| Compound | Space group | System | Theory | Remark | Result | experiment |
|---|---|---|---|---|---|---|
| cyclohexasulfur (sulphur) | - | - | r2SCAN+D3(BJ) | - | theoretical direct band gap 2.296 eV | - |
| Pt<sub>4</sub>S | P-42<sub>1</sub>c | - | PET-OMat-S (machine-learned potential) | - | E<sub>form</sub> 0.14 eV per atom | - |
| Cd<sub>3</sub>Zn<sub>2</sub>Se<sub>3</sub>Te<sub>2</sub> | R3m | - | PBEsol | - | E<sub>form</sub> -0.33 eV per atom | - |
| CeAuOS | Cmme | shear strain of +1.8% between the [010] and [001] directions | PBEsol+SOC | doubtful: the run may have ended in a false, metastable or unconverged electronic or spin state | density of electronic states g(E) within roughly 0.2 eV on either side of the Fermi level 1.691 states/eV per atom; largest atomic spin magnetic moment 0.673 Bohr magnetons; highest atom-resolved orbital moment m<sub>L</sub> in absolute value 0.701 Bohr magnetons | - |
| As2MoP2W | Cm | - | r2SCAN | - | average volume per atom 15.9 Å^3/atom | - |
| InAlO<sub>3</sub> | R3c | under biaxial strain of -1% in the (0001) plane | GW (G₀W₀@r2SCAN) | - | theoretical direct band gap 4.656 eV | - |
| Cu2C2N2TeSe | P3m1 | - | PBEsol | - | average volume per atom 21.2 Å^3/atom | - |
| Ba<sub>2</sub>CaUO<sub>6</sub> | Fm-3m | - | LAK | doubtful | orientationally averaged effective hole mass (harmonic average) 1.763 m_0 | - |
| TiCr3C2N2 | C2/m | - | PET-OMat-S (machine-learned potential) | - | lowest optical-branch frequency at the BZ center (negative for an imaginary mode) 185.6 1/cm | - |
| Ba<sub>4</sub>CoCuSi<sub>6</sub> | Fmm2 | - | SevenNet-0 (machine-learned potential) | without LO-TO splitting | top zone-centre optical mode 323 1/cm | - |
| Sc<sub>2</sub>MnNi<sub>3</sub> | Cmmm | - | MS-B86bl | doubtful: it includes the strain energy of another functional's geometry | E<sub>form</sub> -0.33 eV per atom | - |
| NbCdI<sub>4</sub> | C2/m | - | r2SCAN+D3(BJ) | - | density of electronic states g(E) within roughly 0.2 eV on either side of the Fermi level 0.758 states/eV per atom | - |
| YCuHf<sub>2</sub>N<sub>4</sub> | Cmcm | - | r2SCAN | doubtful: it includes the strain energy of another functional's geometry | E<sub>form</sub> -1.61 eV per atom | - |
| Ag4TeSe5 | I4/m | - | MACE-MPA-0 (machine-learned potential) | - | Hill shear modulus 17.37 GPa; VRH-averaged elastic modulus E 46.62 GPa; elastic stiffness c11 70.85 GPa; elastic stiffness c12 31.91 GPa; elastic stiffness c13 34.65 GPa; elastic stiffness c33 106.4 GPa | - |
| pyrite-type SiN<sub>2</sub> | - | ε_[001] = +2.4%, uniaxial | r2SCAN | - | electron effective mass 0.62 m_0 | - |
| khatyrkite (Al<sub>2</sub>Cu) | - | - | PET-OMAD-S (machine-learned potential) | - | Hill shear modulus 35.33 GPa; VRH-averaged elastic modulus E 94.94 GPa; elastic stiffness c11 150.9 GPa; elastic stiffness c12 76.37 GPa; elastic stiffness c13 75.62 GPa; elastic stiffness c33 154.9 GPa | shear modulus 41.4 GPa (4.2 K, ultrasonic pulse-echo), Young's modulus 110 GPa |